HSE predicts that KBa2Al2F11 (I4/mmm) has a calculated least direct gap of 9.56 eV.
HSE predicts that rhombohedral antimony telluride has a calculated least direct gap of 0.44 eV and a calculated band gap with spin-orbit coupling of 0.00 eV. When Sb2Te3 (R-3m) is measured, the band gap is 0.26 eV (rhombohedral tetradymite-type, 4.2 K, tunnelling spectroscopy).